Computed values

Crystal & Space group & System & Method & Computed band gap [eV] & experiment \\
\hline
orthorhombic tridymite (SiO$_{2}$) & C222$_{1}$, No. 20 & - & PBEsol+D3 & 5.97 & SiO2 (amorphous): band gap 8.9 eV (approximate) \\
PX-phase PbTiO$_{3}$ & - & - & PBE0 & 4.41 & - \\
MgZnO$_{2}$ & R$\bar{3}$m, No. 166 & uniaxially strained by +1% along [11$\bar{2}$0] & mBJ & 4.07 & Mg0.5Zn0.5O (alloy): band gap 4.5 eV (film, metastable solid solution) \\
CoNi$_{3}$Ge$_{2}$Si$_{2}$ & Pm, No. 6 & uniaxially strained by +1% along [001] & DFT (PBEsol) & 0.00 & - \\
HfSiO$_{4}$ & Ima2, No. 46 & uniaxially strained by +1% along [100] & DFT (PBE) & 4.54 & unstrained HfSiO4 (amorphous): band gap 6.0 eV \\
Cd4S3Se & R3m & - & DFT (PBE) & 0.64 & - \\
ScB$_{7}$N$_{8}$ & Imm2, No. 44 & - & vdW-DF & 0.00 & - \\
PtHgPb & Imma, No. 74 & - & DFT-LDA & 0.00 & - \\
Au$_{3}$Cu$_{3}$Sn$_{5}$Bi & P3m1, No. 156 & - & LAK & 0.00 & - \\
Cd$_{3}$HgSe$_{4}$ & P$\bar{4}$3m, No. 215 & - & HSEsol & 0.98 & - \\
InGaN2 & Pmc21 & - & HSE06@PBE & 1.57 & In0.5Ga0.5N (alloy, wurtzite, P63mc): band gap 1.75 eV (film, 295 K, optical absorption) \\
B1 SrTe & - & - & rSCAN & 2.13 & smallest direct gap 3.6 eV (optical spectroscopy) \\
GaAl$_{3}$N$_{4}$ & P$\bar{4}$m2, No. 115 & -3.6% biaxial strain in (110), no Poisson relaxation & HSE06@PBE & 4.46 & Al0.75Ga0.25N (alloy, wurtzite, P63mc): band gap 5.25 eV (film, 300 K, deep-UV photoluminescence) \\
BaH$_{2}$ & Fm$\bar{3}$m, No. 225 & - & TPSS & 1.90 & - \\
ScTlS$_{2}$ & P6$_{3}$/mmc, No. 194 & applied [0001]–[1$\bar{1}$00] shear of +3.6% & HSE06 hybrid DFT & 1.42 & unstrained ScTlS2 (P63/mmc): band gap 1.51 eV (optical) \\
GeSSe & - & two-dimensional structure & HSE06@PBE & 0.69 & - \\